According to r²SCAN+U, triclinic Mn2GeWO6 [#1] has a volume of 11.2 Å³ per atom. At the DFT-HSE06 level, orthorhombic PdTi3O8 (palladium titanium oxide) [#47] shows a volume of 10.3 Å³ per atom. At the DFT-r2SCAN level, YMoAlC [P21/m] shows a volume of 16.4 Å³ per atom. According to r²SCAN+U, orthorhombic Co2VO5 (cobalt vanadium oxide) [#58] has a volume of 12.8 Å³ per atom. At the DFT-r2SCAN level, orthorhombic Cr4CH2 [#55] (no spin) shows a volume of 7.9 Å³ per atom. At the DFT-r2SCAN level, Th2Fe3Pd15 [P4/mmm] shows a volume of 16.0 Å³ per atom. According to DFT-r2SCAN, hexagonal Ni3Ge2 (nickel germanide) [#187] (no spin) has a volume of 12.8 Å³ per atom. According to r²SCAN+rVV10, orthorhombic GeV3OS4 [#38] has a volume of 15.3 Å³ per atom. At the DFT-r2SCAN level, orthorhombic ErCoGe (erbium cobalt germanide) [#62] shows a volume of 17.2 Å³ per atom. According to DFT-HSE06, CsLiMnS2 [I-4m2] has a volume of 24.5 Å³ per atom. At the r²SCAN+rVV10 level, monoclinic intermetallic CaMg3Zn2Bi4 [#12] shows a volume of 27.4 Å³ per atom. According to DFT-r2SCAN, hexagonal WMo2N3 (tungsten molybdenum nitride) [#186] has a volume of 10.1 Å³ per atom. According to DFT-r2SCAN, SrAl3Ge2 [P-6m2] has a volume of 23.2 Å³ per atom. According to DFT-r2SCAN, rock-salt RbF [#225] has a volume of 22.4 Å³ per atom. When it is measured, the volume is 22.43 Å³/atom (diffraction). At the DFT-r2SCAN level, Sr2Mg3O5 [Pmmn] shows a volume of 12.7 Å³ per atom. According to DFT-r2SCAN, triclinic Gd2Mg2O5 (gadolinium magnesium oxide) [#2] has a volume of 13.0 Å³ per atom. At the DFT-HSE06 level, cubic Ba2CePdO6 (barium cerium palladium oxide) [#225] shows a volume of 14.6 Å³ per atom. According to r²SCAN+rVV10, Cd2PCl [P-4m2] has a volume of 26.8 Å³ per atom. According to r²SCAN+rVV10, monoclinic BaIn2BiSb (barium indium bismuth antimonide) [#11] has a volume of 35.0 Å³ per atom. According to r²SCAN+rVV10, monoclinic AuCrSnTe5 (gold chromium tin telluride) [#8] has a volume of 28.8 Å³ per atom. At the DFT-r2SCAN level, V2RuAg [I4/mmm] (no spin) shows a volume of 14.1 Å³ per atom. According to r²SCAN+U, Ga3MoO6 [P21/m] has a volume of 11.2 Å³ per atom. According to DFT-r2SCAN, monoclinic TbInSiO5 [#14] has a volume of 12.3 Å³ per atom. According to DFT-r2SCAN, KTi(CN2)2 [R-3m] has a volume of 13.0 Å³ per atom. According to r²SCAN+U, CoPd2F6 [P42/mnm] has a volume of 13.2 Å³ per atom. According to r²SCAN+rVV10, monoclinic LuAg3Br6 (lutetium silver bromide) [#13] (no spin) has a volume of 27.6 Å³ per atom. According to r²SCAN+rVV10, orthorhombic Sn3S5 (tin sulfide) [#63] has a volume of 22.7 Å³ per atom. At the DFT-r2SCAN level, monoclinic Sr3Au2O4 (strontium gold oxide) [#14] shows a volume of 18.3 Å³ per atom. At the r²SCAN+rVV10 level, monoclinic NbCrP3 (niobium chromium phosphide) [#11] shows a volume of 15.2 Å³ per atom. According to r²SCAN+rVV10, triclinic RuNbO5 (ruthenium niobium oxide) [#2] has a volume of 11.2 Å³ per atom. At the r²SCAN+rVV10 level, monoclinic Ti3Te7 (titanium telluride) [#12] shows a volume of 28.2 Å³ per atom. According to DFT-r2SCAN, trigonal BaPdSc2O6 (barium palladium scandium oxide) [#162] has a volume of 15.9 Å³ per atom.